Computed values

Formula	Space group	Case	Functional	Remark	Result	measured
orthorhombic CrMoO4Zn	Imma	-	r2SCAN+U	-	E_form -2.1 eV atom⁻¹	-
triclinic Br10PtY6	P-1	-	r2SCAN+rVV10 with independent particles and HSE06's gap, where absorption reaches 1 per μm	by direct transitions alone, 0.15 eV above the indirect gap	absorption onset (α = 1 μm⁻¹) 1.26 eV	-
wurtzite BP	-	-	HSE06	-	mean atomic volume 12 A^3/atom	BP (F-43m): volume 11.68 Å³/atom (diffraction)
rhombohedral Li5O24Sr4Ta7	R3	-	r2SCAN	-	mean atomic volume 12 A^3/atom	-
K5Br7	C2/m	-	DD-r2SCANH with spin-orbit coupling	-	calculated bandgap 4.9 eV	-
rhombohedral CN2OSr2	R-3m	-	r2SCAN	without LO-TO splitting	highest-frequency Γ mode without LO–TO splitting 2135 1/cm	-
orthorhombic Bi2GeO5	Cmc21	-	HSE06	-	calculated E_g (direct) 3.86 eV	Bi2GeO5 (orthorhombic, Cmc21): optical gap 3.35 eV (powder, nanostructure, from absorption edge near 370 nm, nanosheet microflowers, UV-vis diffuse reflectance)
hexagonal BaCsSb	P63/mmc	-	r2SCAN+rVV10	-	mean atomic volume 41 A^3/atom	-
RbMgHF2	P4/mmm	-	r2SCAN+rVV10	without LO-TO splitting	highest-frequency Γ mode without LO–TO splitting 1124 1/cm	-
TiGe	Pnma	no spin	r2SCAN+rVV10	-	mean atomic volume 16 A^3/atom	-
NaSc4Se5	R3m	-	r2SCAN+rVV10	-	optical transmission window width above the lowest-energy plasmon 0.00 eV; photon-energy span of the hyperbolic band 0.06 eV; chroma C* 19; CIELAB L* 40; CIELAB a* 6; yellowness (b*) -18	-
spinel Cd2O4Si	-	temperature: 300, carriers: electrons, doping: 19	r2SCAN	-	μ_e (AMSET, 300 K, second-best axis) 127 cm² V⁻¹ s⁻¹; fraction of electron scattering due to polar phonons in the pure crystal at 300 K 98 %; electron POP scattering rate at 300 K (undoped crystal) 44.8 per ps; electron deformation potential 7.2 eV; high-frequency dielectric constant ε_∞ used in the AMSET calculation 3.9; relative permittivity ε_r (static, AMSET input) 10.3	-